{"formula": "M-TaYO4", "sg": "C2/c, no. 15", "case": "Cu_{Ta} center, 12.5% Cu", "xc": "r2SCAN meta-GGA", "calculated widest band gap in the vicinity of the Fermi level [eV]": 3.182, "experiment": "undoped TaYO4 (C2/c): optical gap 5.0 eV (single crystal, absorption edge from Tauc plots of polarized transmittance)"}
{"formula": "Hg4Cd3STe6", "sg": "Cm, no. 8", "case": "Li_{Hg} center (site 4 of 4), 12.5% Li", "xc": "mTASK", "calculated widest band gap in the vicinity of the Fermi level [eV]": 0.954, "calculated occupied-unoccupied gap [eV]": 0.000}
{"formula": "VInO4-V", "case": "As_{O} center (2-fold site), 1 in 16", "xc": "MS-PBEl", "calculated widest band gap in the vicinity of the Fermi level [eV]": 0.812, "calculated occupied-unoccupied gap [eV]": 0.812}
{"formula": "ferroelectric LiTaO3", "sg": "R3c", "xc": "HSE03+SOC", "calculated widest band gap in the vicinity of the Fermi level [eV]": 5.031, "calculated occupied-unoccupied gap [eV]": 5.031, "experiment": "band gap 4.7 eV"}
{"formula": "TlLiSe2", "sg": "I-42d, no. 122", "xc": "evGW0@r2SCAN", "calculated widest band gap in the vicinity of the Fermi level [eV]": 1.628, "calculated occupied-unoccupied gap [eV]": 1.628}
{"formula": "cotunnite HfO2", "sg": "Pnma", "xc": "LAK", "calculated widest band gap in the vicinity of the Fermi level [eV]": 4.163, "calculated occupied-unoccupied gap [eV]": 4.163, "experiment": "HfO2 (amorphous): band gap 5.7 eV (electron energy loss spectroscopy)"}
{"formula": "HgZn3S3Se", "sg": "R3m", "case": "neutral Se vacancy, 32-atom cell", "xc": "HSE06 hybrid DFT", "calculated widest band gap in the vicinity of the Fermi level [eV]": 1.983, "calculated occupied-unoccupied gap [eV]": 1.983}
{"formula": "HfGeO4", "sg": "C2/c, no. 15", "xc": "DD-PBE0", "calculated widest band gap in the vicinity of the Fermi level [eV]": 6.555, "calculated occupied-unoccupied gap [eV]": 6.555}
{"formula": "Tl2AgAsSe4", "sg": "P1, no. 1", "case": "As_{Se}^{0} center (site 3 of 4), 32-atom cell", "xc": "GGA-PBEsol", "calculated widest band gap in the vicinity of the Fermi level [eV]": 0.563, "calculated occupied-unoccupied gap [eV]": 0.000}
{"formula": "AlIn2Sc5N8", "sg": "P2/m, no. 10", "case": "Sc_{In}^{0} center (site 2 of 2), 32-atom cell", "xc": "HSE06 hybrid DFT", "calculated widest band gap in the vicinity of the Fermi level [eV]": 2.051, "calculated occupied-unoccupied gap [eV]": 2.051}
{"formula": "Ga4CaO7", "sg": "C2/c, no. 15", "xc": "evGW0@r2SCAN", "calculated widest band gap in the vicinity of the Fermi level [eV]": 5.114, "calculated occupied-unoccupied gap [eV]": 5.114}
{"formula": "Hf2Ba3O7", "sg": "I4/mmm, no. 139", "case": "vanadium substituting for Hf, 1 in 4", "xc": "HSE06 hybrid DFT", "remark": "doubtful", "calculated widest band gap in the vicinity of the Fermi level [eV]": 2.929, "net magnetic moment of the simulation cell (spin only) [μB]": 1}
{"formula": "Al5GaP6", "sg": "P31m, no. 157", "xc": "B1WC", "calculated widest band gap in the vicinity of the Fermi level [eV]": 2.519, "calculated occupied-unoccupied gap [eV]": 2.519}
{"formula": "zinc blende CdS", "case": "Gd_{Cd} center, 1 in 16", "xc": "HSE06 hybrid DFT", "calculated widest band gap in the vicinity of the Fermi level [eV]": 2.077, "calculated occupied-unoccupied gap [eV]": 0.000, "experiment": "undoped CdS (zincblende, F-43m): band gap 2.4 eV (300 K, direct)"}
{"formula": "Pb2CsCl5", "sg": "Immm, no. 71", "xc": "HSE06 hybrid DFT", "calculated widest band gap in the vicinity of the Fermi level [eV]": 4.314, "calculated occupied-unoccupied gap [eV]": 4.314, "experiment": "Pb2CsCl5 (I4/mcm): optical gap 4.46 eV (powder, diffuse reflectance onset)"}
{"formula": "Zr3GeO8", "sg": "I-42m, no. 121", "case": "Re_{Zr} center (4-fold site), 8.33% Re", "xc": "r2SCAN meta-GGA", "calculated widest band gap in the vicinity of the Fermi level [eV]": 2.242, "calculated occupied-unoccupied gap [eV]": 0.476}